First-principles data

Cu, neutral vacancy (v_Cu), 27-atom host supercell by PW91 => density of states N(E) averaged over approximately EF ± 0.4 eV 0.257 states/eV per atom
InAs, (110) thin film, thickness of about 13 Å, with substitution of the outermost As by Sb by PBE => E_vac − E_CBM 4.1 eV
Cd4S3Te(11-20) surface (R-3m, No. 166), 9.7 Å thick film by PBEsol => surface energy σ 0.6 J/m^2
α-GeTe by SCAN => computed VBM–CBM gap 0.5 eV; vs experiment: optical gap = 0.8 eV (crystalline, approximate absorption edge, probably Burstein-shifted above the true gap)
Rb12IClBr10 (C2/m, No. 12) by PBEsol+D3 => electron effective mass 0.31 mₑ
Ti2CN(110) surface (P4/mmm, No. 123), 4.2 Å thick film by PBEsol => work function 3.2 eV
NbSe2 (P6_3/mmc, No. 194) by PBE+D3(BJ) => volume 20 A^3/atom; vs experiment: NbSe2 (P-6m2): volume = 22.24 Å³/atom (diffraction)
BaPbTi2O6 (Imm2), neutral O vacancy (site 3 of 3), 30-atom cell by HSE06 => computed largest Eg near the Fermi energy 2.332 eV, computed occupied-unoccupied gap 0.950 eV